Computed values

| Compound | Space group | Functional | Remark | Result | measured |
|---|---|---|---|---|---|
| TiLiNaO3 | C2/m | hybrid DFT (HSE06) | - | mean atomic volume 10 Å³ per atom | - |
| Th3CeO8 | I4/mmm | DFT (r2SCAN) | - | magnetization M 0.0 Bohr magnetons per atom | - |
| AlBO3 | Pbca | DFT (r2SCAN) | - | magnetization M 0.0 Bohr magnetons per atom | - |
| Tm2TeS2 | P-3m1 | hybrid DFT (HSE06) | 4f levels left out | computed energy band gap 2.3 eV | - |
| Ca9Ag2Al7 | Pmmm | DFT (r2SCAN) | - | formation energy -0.2 eV atom⁻¹ | - |
| NaClO4·H2O | C2/c | r²SCAN+rVV10 | - | ρ 2.18 g/cm3; energy above the lowest-energy combination of other phases 41 meV/atom; energy of cohesion 3.20 eV atom⁻¹ | density = 2020 kg/m³, or 2.02 g/cm³ (298 K) |
| WLi3O3F3 | Cm | r²SCAN+rVV10 | - | compression modulus 87 GPa | - |
| BiAgTe2 | R-3m | r²SCAN+rVV10 | - | ρ 8.15 g/cm3; energy above the lowest-energy combination of other phases 12 meV/atom; energy of cohesion 2.84 eV atom⁻¹ | BiAgTe2 (room-temperature phase, hexagonal): density = 8.3 g/cm³ (298 K, not thermodynamically stable, X-ray) |
| Fe4O5 | Cmcm | DFT (r2SCAN) | - | formation energy -1.5 eV atom⁻¹ | - |
| Mo2LaSrO6 | Imm2 | DFT (r2SCAN) | - | formation energy -2.7 eV atom⁻¹ | - |
| ZnMgSe2 | Pmc2_1 | hybrid DFT (HSE06) | - | computed minimum direct band gap 2.96 eV | - |
| Ti3SBr7 | P3m1 | r²SCAN+rVV10 | - | ρ 4.39 g/cm3; energy above the lowest-energy combination of other phases -11 meV/atom; energy of cohesion 4.05 eV atom⁻¹ | - |
| CoCuSr2O4 | Pmmm | r²SCAN linear response | - | θCW (linear response) -185 K | - |
| In3CuSm2 | Pmm2 | the free ion's multiplets | - | effective paramagnetic moment μ_eff of the isolated f-electron ion at 300 K 1.6 μB | - |
| SnCo4Zr3 | Im-3m | DFT (r2SCAN) | - | computed energy band gap 0.0 eV | - |
| Zr3Rh3AlSn2 | P-62m | DFT-PBE | - | mean atomic volume 19 Å³ per atom | - |
| PbSb2O6 | P-31m | hybrid DFT (HSE06) | - | computed energy band gap 3.3 eV | optical gap = 3.54 eV (taking the edge as indirect, at an unstated temperature, by diffuse reflectance, on a powder) |
| Ir7Zr2Ge | I4/mmm | DFT-PBE | - | mean atomic volume 16 Å³ per atom | - |
| PbOHCl | P6_3mc | hybrid DFT (HSE06) | - | computed minimum direct band gap 4.50 eV | - |
| Co9P | R32 | DFT (r2SCAN) | - | mean atomic volume 11 Å³ per atom | - |
| KLi4Br5 | P21 | DFT (r2SCAN) | - | ρ 2.73 g/cm3; energy above the lowest-energy combination of other phases 26 meV/atom; energy of cohesion 3.15 eV atom⁻¹ | - |
| AlSbO3 | P-31c | r²SCAN+rVV10 | - | magnetization M 0.0 Bohr magnetons per atom | - |
| InClF2 | P4_2/mnm | r²SCAN+rVV10 | - | formation energy -2.4 eV atom⁻¹ | - |
| ZnBeS2 | Pmc21 | DFT-PBE | - | magnetization M 0.0 Bohr magnetons per atom | - |
| YPt4Al | Cmmm | a learned potential | - | relative energy of the lowest competing CSP structure (this crystal = 0, both MLIP-relaxed) -11 meV/atom | - |
| SnPdRhGd | F-43m | DFT-PBE | - | ρ 10.39 g/cm3; energy above the lowest-energy combination of other phases 48 meV/atom; energy of cohesion 4.82 eV atom⁻¹; density of states at the Fermi level 0.68 per eV per atom | - |
| RaS | Fm-3m | DFT-PBE | - | ρ 5.89 g/cm3; energy of cohesion 4.16 eV atom⁻¹ | density = 6.03 g/cm³ |
| GaMgSc | Cmcm | DFT (r2SCAN) | - | formation energy -0.4 eV atom⁻¹ | - |
| KClO4·H2O | P1 | r²SCAN+rVV10 | - | ρ 2.36 g/cm3; energy above the lowest-energy combination of other phases 37 meV/atom; energy of cohesion 3.21 eV atom⁻¹ | - |
| IrNi5Co | Cmcm | DFT (r2SCAN) | - | magnetization M 0.9 Bohr magnetons per atom | - |
| FeMnCsF6 | Imma | r²SCAN+U | - | ρ 3.98 g/cm3 | - |
| WNaCs2Br6 | Fm-3m | hybrid DFT (HSE06) | - | computed energy band gap 2.9 eV | - |